LaS2 in Pnma, (100) surface, 4.0 Å film; DFT (r2SCAN); ionization energy 6.26 eV
VSiGe in P3112; PET-OMat-S (machine-learned potential); enthalpy of formation -0.28 eV per atom
ZrSSe in Pmn21, 2D form, 2 layers; HSE06+D3; energy of cleavage 0.24 J/m²
KMgSbBr6 in P312; OFR2 (remark: doubtful); effective mass of electrons 1.00 m_0
BaRh2Zn in R-3m, Ag_Rh defect, 12.5% Ag; hybrid DFT (HSE06); density of states N(E) averaged over approximately E_F ± 0.4 eV 0.337 states/eV per atom
Cu2PtC6N8H6 in P-3m1, C_Cu^{0} defect, 69-atom cell; DFT (r2SCAN); calculated largest E_g near the Fermi energy 1.949 eV; calculated occupied-unoccupied gap 1.949 eV
rhombohedral perovskite KNbO3, O_i^{0} defect, 35-atom cell, from the pure elements; DFT (LDA) (remark: doubtful: it includes the strain energy of another functional's geometry); energy of formation 0.86 eV
Ca2Nb2O7 in Fd-3m, Ru_Ca defect, 1 in 8; hybrid DFT (HSE06); calculated largest E_g near the Fermi energy 1.361 eV; calculated occupied-unoccupied gap 1.361 eV; net spin magnetisation per cell 4 Bohr magnetons; maximum site-projected spin moment 2.633 Bohr magnetons; vs measured: undoped Ca2Nb2O7 (phase not stated): band gap 4.3 eV (powder)
ZrPS in C2/m, N_i^{0} defect, 30-atom cell, from the pure elements; DFT (r2SCAN) (remark: doubtful); energy of formation 0.33 eV
Y2Co12P7 in P-6; DFT (PBEsol); density of states N(E) averaged over approximately E_F ± 0.4 eV 0.701 states/eV per atom; spin polarization around the Fermi energy -7.56 %; maximum site-projected spin moment 0.703 Bohr magnetons
Ba2BiTaO6 in R-3, Ag substituting for Bi, 1 in 4; BLYP (remark: doubtful: the moment doesn't fit the electron count, so bands are partly filled on this k-mesh); calculated largest E_g near the Fermi energy 2.499 eV; calculated occupied-unoccupied gap 0.000 eV; vs measured: Ba2BiTaO6 (R-3): band gap 3.2 eV (film, 40 nm, optical absorption)
MgScGa in P31m, neutral Ga vacancy (next to 6 Mg and 3 Sc), 27-atom cell, from the pure elements; DFT (LDA) (remark: doubtful: it includes the strain energy of another functional's geometry); energy of formation 2.04 eV
AsPSe3 in C2/m; TASK; calculated electronic band gap 1.20 eV
Ba2CaBiO6 in R-3, (11-20) surface, 6.1 Å film; DFT (r2SCAN); mean distance to the closest neighbouring atom 2.187 Å; extent of the slab's atomic coordinates along the surface normal 5.215 Å; separation of the closest pair of atoms 2.030 Å
YScGa in Pnma, (100) surface, 7.6 Å film; r²SCAN+SOC; electron affinity χ 3.83 eV
MnCuGa in P-62m, Al substituting for Ga, 1 in 9; DFT (PBEsol); a 6.978 Å; lattice parameter c 2.714 Å; average nearest-neighbor distance at the 12-coordinate dopant site 2.634 Å; relative variation of the volume per atom 0.010 %
scheelite-type BaWO4 in I41/a, Cs substituting for Ba, 1 in 4; DFT (r2SCAN); net spin magnetisation per cell 1 Bohr magnetons; maximum site-projected spin moment 0.115 Bohr magnetons
Ta3NbC in C2/m; vdW-DF3-opt2; density of states N(E) averaged over approximately E_F ± 0.2 eV 0.627 states/eV per atom
B2 RhGa in Pm-3m, neutral Ga vacancy, 32-atom cell; DFT (PBEsol); density of states N(E) averaged over approximately E_F ± 0.4 eV 0.250 states/eV per atom
LaCu3Ge2 in P63/mmc; DFT (PBEsol) (remark: without LO-TO splitting); highest optical phonon frequency at Γ 237 cm⁻¹
La2PdAl2 in C2/m, Ga_Al defect (4-fold site), 1 in 12; hybrid DFT (HSE06); density of states N(E) averaged over approximately E_F ± 0.4 eV 0.647 states/eV per atom
LaRu2Ga3 in P6/mmm, Zn substituting for Ga, 1 in 18; PET-MAD-S 1.6 (machine-learned potential); substitution energy 0.56 eV
SrAc2S2H4 in I4/mmm, (100) surface, 6.2 Å film; HSEsol; calculated electronic band gap 1.45 eV
GeS in Amm2, Ga substituting for Ge (4-fold site), 1 in 12; MACE-MPA-0 (machine-learned potential) (remark: doubtful: it includes the strain energy of another functional's geometry); substitution energy -0.03 eV
Cd3ZnS2Te2 in P3m1, (11-20) surface, 4.3 Å film; hybrid DFT (HSE06); electron affinity χ 3.13 eV
CrIr5 in Amm2, (110) surface, 6.9 Å film; PET-OMat-S (machine-learned potential); E_surf 2.88 J/m²
Ni2AuInSb in P3m1, (11-20) surface, 8.5 Å film; r²SCAN-L; calculated electronic band gap 0.00 eV
Hg2Zn3Se3Te2 in Cm, Fe substituting for Zn (site 1 of 3), 1 in 9; DFT (r2SCAN); substitution energy 1.24 eV
NbIrCo2 in P4/mmm, neutral Nb vacancy, 32-atom cell; HSE12s; density of states N(E) averaged over approximately E_F ± 0.4 eV 0.332 states/eV per atom
In2Sb2Se3Te3 in C2/m; r²SCAN+D4+SOC (remark: doubtful: it includes the strain energy of another functional's geometry); enthalpy of formation -0.32 eV per atom
ScZr2In3 in Cmmm; DFT (PBEsol); density of states N(E) averaged over approximately E_F ± 0.2 eV 0.779 states/eV per atom; isotropic shear modulus μ (Hill approximation) 48.35 GPa; isotropic Young's modulus in the Voigt–Reuss–Hill (VRH) scheme 123.7 GPa; ν_VRH 0.279; polycrystalline longitudinal sound velocity 4.606 km/s; v_t (polycrystal) 2.550 km/s
CuIn2AsTe2 in I-4m2, V_As^{0} defect, 30-atom cell, from the pure elements; DFT (PBEsol); energy of formation 2.08 eV